{"formula": "NbON", "sg": "Pmmn", "xc": "r2SCAN+D3", "average volume per atom [A^3/atom]": 11.9, "experiment": "NbON (P21/c): volume = 10.65 Å³/atom (diffraction)"}
{"formula": "CdAs2O6", "sg": "C2/m, no. 12", "xc": "r2SCAN+rVV10", "theoretical band gap [eV]": 2.38}
{"formula": "BaZr(BO3)2", "sg": "R-3, no. 148", "xc": "PET-OMAD, quasi-harmonic to first order (on a structure that the potential relaxed and DFT didn't)", "direction-averaged linear CTE at 300 K (MLIP) [10⁻⁶/K]": 10.0, "Grüneisen parameter γ at 300 K (MLIP)": 1.06, "linear thermal expansion coefficient along the a axis at 300 K from a machine-learning potential [10⁻⁶/K]": -5.8, "MLIP-predicted axial thermal expansion coefficient α_b at 300 K [10⁻⁶/K]": -5.8, "MLIP-predicted c-axis CTE at 300 K [10⁻⁶/K]": 41.7}
{"formula": "KAu", "sg": "Pnma, no. 62", "xc": "DFT-PBE", "average volume per atom [A^3/atom]": 33.9}
{"formula": "Cs2KZn3As3", "sg": "P-62m, no. 189", "xc": "r2SCAN+rVV10", "mass per unit volume [g cm⁻³]": 4.64, "E_hull (compound itself excluded from the hull) [meV/atom]": 20, "E_coh [eV atom⁻¹]": 2.42}
{"formula": "Na2FeRhO4", "sg": "R-3m, no. 166", "xc": "r2SCAN+U", "theoretical band gap [eV]": 0.84}
{"formula": "ZnAl2GeP4", "sg": "P-42m, no. 111", "xc": "r2SCANh", "theoretical band gap [eV]": 1.24}
{"formula": "V6Ir6Be2Ge5", "sg": "P3m1", "xc": "DFT-r2SCAN", "average volume per atom [A^3/atom]": 15.2}
{"formula": "Li5SbS", "sg": "P4/mmm, no. 123", "xc": "r2SCANh", "theoretical band gap [eV]": 1.44}
{"formula": "Rh2IrZn5", "sg": "Pnma, no. 62", "xc": "r2SCAN+rVV10", "bulk modulus B_0 [GPa]": 183}
{"formula": "EuBeSi", "sg": "P63/mmc, no. 194", "xc": "DFT-r2SCAN", "highest magnetic moment on any atom [Bohr magnetons]": 6.73, "saturation magnetic polarisation J_s [T]": 1.39, "magnitude of the spin polarization at the Fermi level [%]": 93, "FM stabilisation energy against the most favourable competing order [meV per magnetic atom]": 37}
{"formula": "Sr3Fe4O8Cl2", "sg": "R-3", "xc": "DFT-PBE", "mass per unit volume [g cm⁻³]": 3.80, "E_hull (compound itself excluded from the hull) [meV/atom]": -30, "E_coh [eV atom⁻¹]": 5.03}
{"formula": "EuYClF4", "sg": "P4/nmm", "xc": "DFT-r2SCAN", "average volume per atom [A^3/atom]": 17.5}
{"formula": "ZrI2Br", "sg": "C2/m, no. 12", "xc": "DFT-r2SCAN", "magnetic moment per atom [Bohr magnetons per atom]": 0.00}
{"formula": "BaPtF6", "sg": "R-3", "xc": "DFT-PBE", "mass per unit volume [g cm⁻³]": 6.05, "E_hull (compound itself excluded from the hull) [meV/atom]": -176, "E_coh [eV atom⁻¹]": 4.21}
{"formula": "Cs2RbAg3Bi2", "sg": "R-3m", "xc": "DFT-HSE06", "theoretical minimum direct band gap [eV]": 1.96}
{"formula": "spinel MgRh2O4", "sg": "Fd-3m", "xc": "DFT-r2SCAN", "mass per unit volume [g cm⁻³]": 6.26, "E_hull (compound itself excluded from the hull) [meV/atom]": -8, "E_coh [eV atom⁻¹]": 4.92}
{"formula": "Rb2Ag2GeS4", "sg": "Fddd, no. 70", "xc": "r2SCAN+rVV10", "magnetic moment per atom [Bohr magnetons per atom]": 0.00}
{"formula": "CaBiO2Br", "sg": "P21/m, no. 11", "xc": "r2SCAN+rVV10", "mass per unit volume [g cm⁻³]": 5.79, "E_coh [eV atom⁻¹]": 4.51}
{"formula": "CrClF2", "sg": "I41/amd", "case": "transition: Néel", "xc": "r2SCAN+U fit to orders, mean field", "molecular-field Néel point (fit to ordered spin states) [K]": 116}
{"formula": "kesterite-type Cu2ZnSiSe4", "xc": "DFT-PBE", "mass per unit volume [g cm⁻³]": 5.10, "E_coh [eV atom⁻¹]": 3.30, "experiment": "Cu2ZnSiSe4 (orthorhombic, Pmn21): density = 5.25 g/cm³ (calculated from lattice parameters)"}
{"formula": "Cs2ScGaBr6", "sg": "Fm-3m, no. 225", "xc": "r2SCAN+rVV10", "mass per unit volume [g cm⁻³]": 4.10, "E_hull (compound itself excluded from the hull) [meV/atom]": 56, "E_coh [eV atom⁻¹]": 3.52}
{"formula": "KMn4AsTe3", "sg": "Cmcm", "xc": "r2SCAN+rVV10", "theoretical minimum direct band gap [eV]": 1.36}
{"formula": "Li3TlSnSe4", "sg": "P2, no. 3", "xc": "DFT-r2SCAN", "average volume per atom [A^3/atom]": 28.8}
{"formula": "YCuPb", "sg": "P63mc, no. 186", "xc": "DFT-r2SCAN", "magnetic moment per atom [Bohr magnetons per atom]": 0.00}
{"formula": "CaF2", "sg": "P4/nmm, no. 129", "xc": "DFT-PBE", "theoretical band gap [eV]": 6.84, "experiment": "CaF2 (Fm-3m): band gap = 12.0 eV (approximate value)"}
{"formula": "VC", "sg": "P63/mmc", "xc": "DFT-PBE", "bulk modulus B_0 [GPa]": 304}
{"formula": "RbLiMoO4", "sg": "P63, no. 173", "xc": "PBE0", "electronic band gap at the PBE0 level [eV]": 6.84}
{"formula": "Al3CrO6", "sg": "R3, no. 146", "case": "double counting: following, kelvin: 600", "xc": "PBEsol+DMFT at 600 K", "minimum of the magnetic-ion character at the VBM and at the CBM (DMFT, 0 if gapless or if the gap is set by a wide band) [%]": 81, "DMFT lasting moment m averaged over the Cr sites [Bohr magnetons]": 2.9}
{"formula": "K2SiO3", "sg": "Cmc21", "xc": "DFT-PBE", "theoretical minimum direct band gap [eV]": 3.85}
{"formula": "MgAgP", "sg": "F-43m, no. 216", "xc": "DFT-r2SCAN", "average volume per atom [A^3/atom]": 18.9}
{"formula": "KZn4As3", "sg": "Cmcm", "xc": "DFT-r2SCAN", "formation energy per atom [eV atom⁻¹]": -0.38}